According to r2SCAN+SOC, the (100) LaSc2Ga2 surface (I4/mmm) (6.6 Å thick film) has a N(E) within ~0.2 eV of E_F of 1.307 states/eV per atom.
At the BLYP level, iron substituting for cobalt (FeCo) in cobaltous sulfide (P-3m1) (1/18 substitution) shows a N(E) within ~0.4 eV of E_F of 0.790 states/eV per atom.
According to SCAN+rVV10, Fe substituting for Si in alpha-cristobalite SiO2 (P41212) (25% Fe) has a total spin moment m_s of the cell of 4 μ_B and a highest spin moment of any atom of 3.233 μ_B.
At the GW (G0W0@r2SCAN) level, a neutral Bi vacancy (7-fold site) in LiBi4Nb3O14 (C2/c) (44-atom cell) shows a calculated widest gap in the density of states around E_F of 1.334 eV and a calculated occupied-unoccupied gap of 1.334 eV. Experimentally, undoped LiBi4Nb3O14 (C2/c) has a band gap of 3.0 eV (UV-visible spectra).
At the Stillinger-Weber (force field) level, ordered Cd0.8Hg0.2S0.6Te0.4 (Cm) shows a compression modulus of 52 GPa.
At the r2SCAN-L level, the neutral tantalum self-interstitial (Ta_i) in TaMoSSe3 (P3m1) (supercell size: 48 atoms) shows a N(E) within ~0.4 eV of E_F of 0.345 states/eV per atom.
According to PET-MAD-S 1.6 (machine-learned potential), the (001) surface of InP (P42/mnm) (10.4 Å film) has a surface energy of 0.71 J m⁻². Experiment gives InP (F-43m) a surface energy of 0.86 J/m² (single crystal, (110) face, indentation bend fracture).
According to r2SCAN, a neutral vacant iron site (VFe) in LaTi2FeO6 (R3) (supercell size: 40 atoms) has an average outward breathing displacement of the defect's nearest neighbours of 0.169 Å and a largest atomic shift in the host crystal of 0.232 Å.
According to mBEEF, HfCoAl2 (Cmcm) (remark: doubtful: it includes the strain energy of another functional's geometry) has a formation energy from the elements of -0.56 eV atom⁻¹.
According to r2SCAN, P substituting for S (next to 1 Mn and 2 Ni) in a sheet of MnNiS4 (1 in 24) (remark: doubtful) has an IP of 5.84 eV.
According to HSE06, the (10-11) RuRh surface (P-3m1) (9.0 Å thick film) has a workfunction of 4.63 eV.
At the r2SCAN level, Pt substituting for Ge in Heusler FeCo2Ge (Fm-3m) (12.5% Pt) shows a N(E) within ~0.4 eV of E_F of 0.343 states/eV per atom, a spin polarization near the Fermi level of -1.18 %, a total spin moment m_s of the cell of 47.29 μ_B and a highest spin moment of any atom of 3.119 μ_B.
According to PBEsol+D3, the (100) MgCu2GeSe4 surface (I-42m) (11.4 Å thick film) (remark: doubtful: it includes the strain energy of another functional's geometry) has a surface energy of 1.09 J m⁻².
At the OFR2 level, lanthanum substituting for strontium (LaSr) in distrontium copper trioxide (Immm) (1/10 substitution) (remark: doubtful: it includes the strain energy of another functional's geometry) shows a ΔE_sub of -1.70 eV.
At the HSEsol+SOC level, the (001) Y2PtSi surface (P2_1/m) (14.6 Å thick film) (remark: doubtful: it includes the strain energy of another functional's geometry) shows a surface energy of 1.38 J m⁻².
At the PBEsol level, a neutral N vacancy (site 3 of 4) in Ga3AlN2P2 (P1) (32-atom cell, from the pure elements) (remark: doubtful: it relaxed to a cell whose proportions differ from the given one's by over 8%) shows a formation enthalpy of 2.04 eV.
At the PBEsol level, the (11-20) NiCuF6 surface (R-3) (9.7 Å thick film) shows a workfunction of 8.86 eV.
According to LDA, the (010) TiNi5 surface (Cmmm) (15.8 Å thick film) has a N(E) within ~0.2 eV of E_F of 1.119 states/eV per atom.
At the PBEsol level, the (100) surface of MgZn2Te3 (I-4m2) (8.7 Å film) shows a calculated band-gap energy of 1.95 eV.
At the r2SCAN level, a slab model of the (001) surface of Fe4Zn3 (thickness ≈ 10 Å, indexed as {100} in the underlying cubic cell, Hg substituted for the outermost Zn) shows a workfunction of 4.28 eV.
According to vdW-DF3-opt2, KClF6 (R-3) has a calculated widest gap in the density of states around E_F of 3.221 eV and a calculated occupied-unoccupied gap of 3.221 eV.
According to DSH, brownmillerite-type Sr2In2O5 has a calculated widest gap in the density of states around E_F of 3.550 eV and a calculated occupied-unoccupied gap of 3.550 eV.
At the CAM-B3LYP level, CaYCuSTe2 (Cmcm) shows a calculated widest gap in the density of states around E_F of 4.239 eV and a calculated occupied-unoccupied gap of 4.239 eV.
According to HSE06, NbPd2Al3 (P4/mmm) has a N(E) within ~0.2 eV of E_F of 0.245 states/eV per atom.